{"compound": "Ba₃SrZn₃Br₁₄", "space_group": "P31m", "method": "SevenNet-l3i5 (machine-learned potential)", "volume [Å³ per atom]": 31.5}
{"compound": "NbCoSe₂", "space_group": "P-4m2", "system": "(001) biaxial strain, ε = +1.2%", "method": "r²SCAN+rVV10", "volume [Å³ per atom]": 21.5}
{"compound": "Sr2In2Bi", "space_group": "Cmmm", "method": "BLYP", "volume [Å³ per atom]": 35.6}
{"compound": "LiNbO3-type magnesium titanate", "space_group": "R3c", "system": "+1.5% uniaxial deformation along [1-100]", "measured": "unstrained MgTiO3 (R-3): volume = 10.26 Å³/atom (diffraction)", "method": "r²SCAN", "volume [Å³ per atom]": 10.3}
{"compound": "BaSrCuP₂", "space_group": "Cmc2₁", "method": "SevenNet-l3i5 (machine-learned potential)", "volume [Å³ per atom]": 27.3}
{"compound": "Co₅Cu₇", "space_group": "Cmmm", "method": "r²SCAN", "volume [Å³ per atom]": 11.3}
{"compound": "PtCu2Te6", "space_group": "P-31m", "method": "GGA-PBEsol", "volume [Å³ per atom]": 23.3}
{"compound": "RbPrMnS₄", "space_group": "P2₁/c", "method": "GGA-PBE", "volume [Å³ per atom]": 27.3}